{"formula": "MoO6Sr2Ta", "sg": "P21/c", "xc": "r2SCAN meta-GGA", "enthalpy of formation [eV per atom]": -2.98}
{"formula": "CaPbTe2", "sg": "P4/mmm", "xc": "r2SCAN+rVV10", "enthalpy of formation [eV per atom]": -1.20}
{"formula": "K4Ta6O17", "sg": "Cmmm", "xc": "r2SCAN meta-GGA", "enthalpy of formation [eV per atom]": -2.95}
{"formula": "rhombohedral BiI3", "sg": "R-3", "xc": "HSE06+D3", "enthalpy of formation [eV per atom]": -0.47, "expt.": "formation enthalpy -150.6 kJ/mol (298.15 K, quoted from Cubicciotti)"}
{"formula": "β2-F6Na2U", "xc": "r2SCAN+U", "enthalpy of formation [eV per atom]": -3.60}
{"formula": "Cl4CrKO", "sg": "I4", "xc": "r2SCAN+U", "enthalpy of formation [eV per atom]": -1.40}
{"formula": "AlF6Li3", "sg": "R3", "xc": "HSE06 hybrid DFT", "enthalpy of formation [eV per atom]": -3.36, "expt.": "AlF6Li3 (rhomb): formation enthalpy -3376.5 kJ/mol (298 K)"}
{"formula": "CuSnZr6", "sg": "Fm-3m", "xc": "r2SCAN meta-GGA", "enthalpy of formation [eV per atom]": -0.21}
{"formula": "CsMn4Sb3", "sg": "P4/mmm", "xc": "r2SCAN+rVV10", "enthalpy of formation [eV per atom]": -0.34}
{"formula": "Ga2Sr", "sg": "P6/mmm", "xc": "r2SCAN meta-GGA", "enthalpy of formation [eV per atom]": -0.60}
{"formula": "LiNiPO4·3H2O", "sg": "P3", "xc": "r2SCAN+U+rVV10", "enthalpy of formation [eV per atom]": -1.57}
{"formula": "Cs2NiAs2", "sg": "C2/m", "xc": "r2SCAN meta-GGA", "enthalpy of formation [eV per atom]": -0.50}
{"formula": "SrAuO2I", "sg": "Cmcm", "xc": "HSE06 hybrid DFT", "enthalpy of formation [eV per atom]": -1.25}
{"formula": "Ca2Cl4GeI", "sg": "P-3m1", "xc": "r2SCAN+rVV10", "enthalpy of formation [eV per atom]": -2.12}
{"formula": "Br4CsLa", "sg": "R-3m", "xc": "HSEsol", "enthalpy of formation [eV per atom]": -2.13}
{"formula": "PON", "sg": "P41", "xc": "r2SCAN meta-GGA", "enthalpy of formation [eV per atom]": -1.27, "expt.": "PON (alloy, I-42d): formation enthalpy -371.7 kJ/mol, or -1.284 eV/atom (298 K, high-temperature solution calorimetry in sodium molybdate melt)"}